Computed values

Crystal & Space group & Case & lab value & Theory & Remark & Result \\
\hline
Ca₃NAs & Pm-3m, no. 221 & - & - & LDA & - & theoretical direct gap Eg,dir 0.571 eV \\
ordered In₀.₇₅Ga₀.₂₅Se & P3m1, no. 156 & (11-20) in-plane biaxial strain of -1% & - & PBE+D3(BJ) & - & theoretical bandgap energy 0.30 eV \\
Sb₂PClI₂ & Pmc2₁, no. 26 & - & - & r2SCAN+D3(BJ)-ATM & - & theoretical direct gap Eg,dir 0.938 eV \\
C15b MgCu₄Sn & - & - & - & rSCAN & doubtful & density of states within about 0.2 eV of the Fermi energy 0.140 states/eV per atom \\
Ba₂BiSbS₆ & C2/m, no. 12 & +3% [100] uniaxial strain & - & SevenNet-0 (machine-learned potential) & - & volume per atom 27.8 Å3/atom \\
1T-TaSe₂ & - & lattice parameters set to HfSe₂ values & unstrained TaSe2 (phase not stated): bulk modulus 44 GPa & PBE+D3(BJ) & - & bulk modulus B0 22 GPa \\
Pb3Si3N8 & R3 & - & - & SevenNet-l3i5 (machine-learned potential) & - & bulk modulus B0 143 GPa \\
PtSe2 & P-3m1 & on the lattice of HfSe2 & PtSe2 (layered, P-3m1): C33 31.8 GPa (film, low-frequency Raman and coherent phonon spectroscopy) & PBE+D3(BJ) & - & second-order elastic constant C11 121.5 GPa; second-order elastic constant C12 34.63 GPa; second-order elastic constant C13 2.07 GPa; second-order elastic constant C33 -3.21 GPa; second-order elastic constant C44 2.05 GPa \\
MnAu2 & I4/mmm & - & - & CHGNet 0.3.0 (machine-learned potential) & - & volume per atom 17.1 Å3/atom \\
MgCuAl₄O₈ & F-43m, no. 216 & - & - & PBEsol & - & volume per atom 9.5 Å3/atom \\
TaAs & I41md & -2.25% biaxial strain in the (001) plane & - & PBE & - & mean biaxial stress (tension positive) -7.385 GPa \\
ordered In₀.₅AlGa₀.₅Se₃ & - & two-dimensional structure, +3.6% in-plane biaxial strain & - & PBE & doubtful & electron affinity (EA) 5.46 eV \\
chalcopyrite MgSiN2 & I-42d & - & MgSiN2 (Pna21): smallest direct gap 6.35 eV (film, optical transmittance) & PBE & - & theoretical direct gap Eg,dir 3.712 eV \\
PbZrO₂Se & P4/mmm, no. 123 & - & - & LDA & - & volume per atom 18.1 Å3/atom \\
ordered ZnSn₀.₅Ge₀.₅O₃ & R3, no. 146 & external pressure of 4 GPa & - & PBE & - & volume strain εV -2.538 % \\
HfNbNi₂ & P4/mmm, no. 123 & external pressure of 6 GPa & - & PBEsol & - & lattice parameter a 3.023 Å; c lattice constant 6.236 Å; mass density 11.33 g/cm^3; average nearest-neighbor distance 2.636 Å; shortest Ni–X distance (X in the first shell) 2.626 Å; distance from nickel to the furthest atom in its first coordination sphere 3.186 Å \\